Nb<sub>2</sub>Fe (I4/mcm, tetragonal) / PBEsol / compression modulus: 213 GPa
Pb<sub>5</sub>SnS<sub>5</sub>Se (P3m1, trigonal), +1.2% biaxial strain in the (0001) plane / AM05 / cell volume per atom: 26 Å³ per atom
Fr4AgBr3 (Cmmm) / PBEsol / calculated smallest valence-to-conduction band gap at the same k-point: 2.240 eV
Y<sub>3</sub>ScHf<sub>4</sub>Ag<sub>4</sub> (Cm, monoclinic) / HSEsol / mean density of states in a window of roughly ±0.4 eV centred on E<sub>F</sub>: 0.601 states/eV per atom / ΔH<sub>mix</sub> relative to ScHfAg (Cmcm) and YHfAg (Cmcm): 8.875 meV per atom
InVO4 (Cmcm), +1.5% biaxial strain in the (100) plane / r2SCAN / lattice parameter a: 5.687 angstrom / lattice parameter b: 8.651 angstrom / cell parameter along the c axis: 6.744 angstrom / volumetric mass density: 4.599 g/cc / average nearest-neighbour interatomic distance: 1.778 angstrom / minimum distance from O to its nearest neighbors: 1.660 angstrom; vs measured: InVO4 (Cmcm): a = 5.733, b = 8.501, c = 6.559 Å (powder XRD, on the paper's own axes); unstrained InVO4 (phase not stated): density 4.61 g/cm³ (crystalline phase)
Zr3NbAg2 (P4/mmm), on the lattice of Zr3NbPd2 / r2SCAN / mean density of states in a window of roughly ±0.2 eV centred on E<sub>F</sub>: 1.064 states/eV per atom / Drude ħω_p (rms average over x, y and z): 4.031 eV / ω<sub>p</sub> (basal plane): 4.311 eV / c-axis Drude plasma frequency: 3.405 eV / bulk resistivity × MFP, directional mean: 11.33 10⁻¹⁶ Ω m² / ρλ perpendicular to the c-axis: 9.893 10⁻¹⁶ Ω m²
FrLuO<sub>2</sub> (P6<sub>3</sub>/mmc, hexagonal) / r2SCAN+D3(BJ) / wavenumber of the lowest-lying optical phonon at the Brillouin zone centre (negative if imaginary): 33.77 cm⁻¹ / mean electronic dielectric constant ε<sub>∞</sub>: 4.165 / isotropically averaged refractive index n(λ → ∞): 2.041 / n<sub>e</sub> − n<sub>o</sub>: -0.076
Cu<sub>2</sub>Al (I4/mmm, tetragonal), on the lattice of Au2Al / optB88-vdW / mean density of states in a window of roughly ±0.2 eV centred on E<sub>F</sub>: 0.334 states/eV per atom / mean Fermi velocity ⟨v<sub>F</sub>⟩: 9.524 10⁵ m/s
AgAsO<sub>2</sub> (P2<sub>1</sub>/m, monoclinic) / PBEsol / volumetric mass density: 6.495 g/cc / average nearest-neighbour interatomic distance: 1.909 angstrom / lattice parameter a: 5.388 angstrom / lattice parameter b: 3.053 angstrom / cell parameter along the c axis: 6.758 angstrom / conventional unit cell angle β: 98.88 °
LiGaO<sub>2</sub> (lithium gallium oxide) (I-42d, tetragonal) / AFQMC / crystal binding energy relative to isolated atoms: 4.769 eV per atom
ZrTi<sub>2</sub>S<sub>3</sub>H<sub>3</sub>Br<sub>3</sub> (Cm, monoclinic) / r2SCAN+D3(BJ) / average electron effective mass: 1.38 m_e
GaAl2N3 (Imm2) / LDA / calculated smallest valence-to-conduction band gap at the same k-point: 3.388 eV; vs measured: GaAl2N3 (alloy, P63mc): band gap 4.87 eV (film, optical transmittance and reflectance)
Sr<sub>2</sub>CaGaN<sub>3</sub> (P4/mmm, tetragonal) / PET-OMat-S (machine-learned potential) / wavenumber of the lowest-lying optical phonon at the Brillouin zone centre (negative if imaginary): 31.07 cm⁻¹
ZrGaZn<sub>2</sub> (I4/mmm, tetragonal) / PBEsol / formation energy: -0.3 eV per atom
AlGa3Sb3P (R3m) / PBEsol / formation energy: -0.2 eV per atom
KNa2PO3S (Cm), -1% biaxial strain in the (001) plane / MACE-MPA-0 (machine-learned potential) / cell volume per atom: 17 Å³ per atom
ordered Rb<sub>0.5</sub>K<sub>0.5</sub>TlBr<sub>0.5</sub>Cl<sub>1.5</sub> (Pm, monoclinic) / RS-DDH / calculated bandgap: 5.6 eV
TaNbCS<sub>2</sub> (C2/m, monoclinic) / rVV10 / cell volume per atom: 16 Å³ per atom
Ag5Cu3 (P4/mmm), -0.75% uniaxial strain along [110] / PBEsol / mean density of states in a window of roughly ±0.2 eV centred on E<sub>F</sub>: 0.273 states/eV per atom / strain energy: 0.165 meV per atom / σ (uniaxial, tension positive): -0.652 GPa
BaCa2SeO6 (R-3) / PBEsol (remark: doubtful) / hole effective mass (harmonic mean over directions): 3.137 m_e
Ba<sub>3</sub>Lu<sub>4</sub>O<sub>9</sub> (R3, rhombohedral) / r2SCAN / wavenumber of the lowest-lying optical phonon at the Brillouin zone centre (negative if imaginary): 33.72 cm⁻¹ / mean electronic dielectric constant ε<sub>∞</sub>: 4.011 / isotropically averaged refractive index n(λ → ∞): 2.003 / n<sub>e</sub> − n<sub>o</sub>: 0.035
ordered ZnS<sub>0.5</sub>Te<sub>0.5</sub> (P3m1, trigonal) / CHGNet 0.3.0 (machine-learned potential) / cell volume per atom: 25 Å³ per atom
VGe<sub>2</sub> (vanadium digermanide) (P6<sub>2</sub>22, hexagonal) / r2SCAN / wavenumber of the lowest-lying optical phonon at the Brillouin zone centre (negative if imaginary): 111.0 cm⁻¹
ordered Ga<sub>0.2</sub>Al<sub>0.8</sub>P (I-4m2, tetragonal) / PBEsol / cell volume per atom: 20 Å³ per atom
Zn<sub>2</sub>Pb<sub>3</sub>S<sub>3</sub>Se<sub>2</sub> (R-3m, rhombohedral) / LDA (remark: doubtful: it includes the strain energy of another functional's geometry) / formation energy: -0.5 eV per atom
Ti<sub>3</sub>Mn (Immm, orthorhombic) / PET-OMAD-S (machine-learned potential) (remark: without LO-TO splitting) / highest-frequency Γ mode without LO–TO splitting: 286 cm⁻¹
Tl<sub>2</sub>BaCd<sub>2</sub>O<sub>4</sub> (C2/m, monoclinic) / HSE06 / calculated smallest valence-to-conduction band gap at the same k-point: 2.197 eV
Li2MgGa (Fm-3m) / r2SCAN / formation energy: -0.2 eV per atom
ordered Hf<sub>0.5</sub>Zr<sub>0.5</sub>SeTe (Cm, monoclinic), +3% biaxial strain in the (100) plane, other dimensions held / r2SCAN+D3(BJ) / wavenumber of the lowest-lying optical phonon at the Brillouin zone centre (negative if imaginary): 58.19 cm⁻¹
NiCuIn<sub>4</sub> (P4/mmm, tetragonal) / r2SCAN / wavenumber of the lowest-lying optical phonon at the Brillouin zone centre (negative if imaginary): 73.22 cm⁻¹
HfZr3N (Pm-3m) / MACE-MPA-0 (machine-learned potential) / compression modulus: 133 GPa
ferroelectric orthorhombic hafnia / PBEsol / wavenumber of the lowest-lying optical phonon at the Brillouin zone centre (negative if imaginary): 120.0 cm⁻¹